formula & symmetry & system & functional & remark & result & experimental value \\
\hline
KF & - & ultrathin sheet & DFT-PBEsol & - & calculated lowest direct bandgap 5.227 eV & - \\
FeCs$_{2}$O$_{2}$ & Ibam & - & DFT-r2SCAN & - & net magnetic moment μ 0.00 Bohr magnetons per atom & - \\
delta-SnAu & - & - & DFT-PBEsol & - & V/N 22.5 A^3/atom & volume 22.35 Å³/atom (diffraction) \\
Fe$_{3}$Co$_{3}$Mg$_{2}$C$_{2}$ & P-4m2 & - & DFT-r2SCAN & - & V/N 11.3 A^3/atom & - \\
Ga$_{4}$NPSb$_{2}$ & R3m & - & PET-OMat-S (machine-learned potential) & - & G$_{H}$ 11.42 GPa; Hill Young's modulus E$_{H}$ 32.08 GPa; elastic stiffness constant C$_{11}$ 61.72 GPa; elastic stiffness constant C$_{12}$ 57.10 GPa; elastic stiffness constant C$_{13}$ 39.23 GPa; elastic stiffness constant C$_{33}$ 119.6 GPa & - \\
AlLa$_{5}$O$_{9}$ & P3m1 & - & rSCAN & doubtful & reciprocal of the direction-averaged inverse hole effective mass 7.511 mₑ & - \\
spinel Cr$_{2}$CdS$_{4}$ & Fd-3m & - & DFT-PBEsol & - & largest on-site spin moment 2.740 Bohr magnetons & ordered moment 3 μB (normal cubic spinel, single crystal, for Cr, 2 K, SQUID magnetometry) \\
Si$_{2}$CO$_{6}$ & C2 & +1% [010] uniaxial strain & DFT-PBE & - & reciprocal of the direction-averaged inverse hole effective mass 2.671 mₑ; strain energy 0.332 meV atom⁻¹; stress along the uniaxial loading direction (positive for tension) 1.285 GPa & - \\
Zn3As2 & Pn-3m & at 1.5 GPa & DFT-PBEsol & - & a-axis length 5.795 angstrom; ρ$_{calc}$ 5.904 g/cm^3; average distance from each atom to its closest neighbor 2.509 angstrom; shortest As–X distance (X in the first shell) 2.509 angstrom; maximum distance from As to its first-shell neighbors 2.509 angstrom; relative volume change -2.087 % & Zn3As2 (Pn-3m) at ambient pressure: a = 5.81 Å (diffraction); Zn3As2 (phase not stated) at ambient pressure: density 5.578 g/cm³ (300 K, pycnometry) \\
SnCs$_{2}$F$_{6}$ & Fm-3m & at p = 5 GPa & SevenNet-0 (machine-learned potential) & - & V/N 18.5 A^3/atom & - \\
GaPd$_{2}$Sb & Pmn2$_{1}$ & - & MS2 & - & near-Fermi-level density of states (DOS, window half-width ≈ 0.2 eV) 0.269 states/eV per atom & - \\
ZnCd$_{2}$Te$_{3}$ & Cc & - & PBE+D3 & - & calculated band gap 1.00 eV & - \\
Fe$_{2}$GeC$_{4}$ & Fd-3m & - & DFT-PBEsol & - & ρ$_{calc}$ 5.695 g/cm^3; average distance from each atom to its closest neighbor 1.921 angstrom; a-axis length 8.153 angstrom; mean first-shell distance ⟨R⟩ for the C site 1.904 angstrom & - \\
TiLa$_{3}$O$_{6}$ & P-62m & - & HSEsol & - & largest on-site spin moment 0.675 Bohr magnetons & - \\
VZrS$_{4}$ & P-6m2 & (0001) biaxial strain, ε = -0.5% & PBE+D3(BJ) & - & lattice strain Δd/d$_{0}$ of the (0001) planes 0.253 % & - \\
Ga$_{2}$La & P6/mmm & (0001) biaxial strain, ε = +1.5% & PET-OMat-S (machine-learned potential) & - & V/N 24.6 A^3/atom & unstrained Ga2La (P6/mmm): volume 23.79 Å³/atom (diffraction) \\
Ge & Ia-3 & - & GFN1-xTB (tight binding) & - & near-Fermi-level density of states (DOS, window half-width ≈ 0.2 eV) 0.168 states/eV per atom; G$_{H}$ 33.69 GPa; Hill Young's modulus E$_{H}$ 85.80 GPa; relative energy ΔE vs. the lonsdaleite-type polymorph 129.8 meV atom⁻¹; Poisson's ratio (Hill) 0.273; empirical Vickers hardness estimate 5.088 GPa & Ge (Fd-3m): shear modulus 54.8 GPa, Young's modulus 128 GPa; Ge (cubic, Fd-3m): Poisson's ratio 0.278; Ge (diamond, Fd-3m): Knoop hardness 800 kgf/mm² (298 K) \\
lanarkite-type MoPb$_{2}$O$_{5}$ & - & - & LAK & - & V/N 17.9 A^3/atom & volume 16.98 Å³/atom (diffraction) \\
LaBiFe2O6 & R32 & -2.4% biaxial strain in the (0001) plane & DFT-PBEsol & - & lattice strain Δd/d$_{0}$ of the (0001) planes 2.157 % & - \\
ordered W$_{0.75}$Mo$_{0.25}$O$_{3}$ & P4 & - & HSE06@PBE & - & calculated band gap 2.05 eV & - \\
ordered KHg$_{0.5}$Zn$_{0.5}$As & P-6m2 & - & DFT-PBEsol & - & G$_{H}$ 19.33 GPa; Hill Young's modulus E$_{H}$ 48.17 GPa; elastic stiffness constant C$_{11}$ 92.79 GPa; elastic stiffness constant C$_{12}$ 40.15 GPa; elastic stiffness constant C$_{13}$ 9.15 GPa; elastic stiffness constant C$_{33}$ 32.78 GPa & - \\
L12-ordered PtFe$_{3}$ & - & (001) biaxial strain, ε = -1.2% & WC & - & net magnetic moment μ 2.09 Bohr magnetons per atom & unstrained PtFe3 (Cu3Au (L1_2) type, ordered, Pm-3m): saturation moment per atom 2.2 μB (extrapolated to 0 K, magnetization) \\
MnMg$_{7}$ & Fm-3m & lattice fixed to that of Mg$_{7}$Ti & r2SCAN+rVV10 & - & near-Fermi-level density of states (DOS, window half-width ≈ 0.2 eV) 0.561 states/eV per atom; DOS spin polarization near E$_{F}$ -26.59 %; largest on-site spin moment 4.198 Bohr magnetons & - \\
BiAgNi$_{3}$ & P-6m2 & lattice fixed to that of Ni$_{3}$InBi & r2SCAN+rVV10 & - & near-Fermi-level density of states (DOS, window half-width ≈ 0.2 eV) 0.723 states/eV per atom & - \\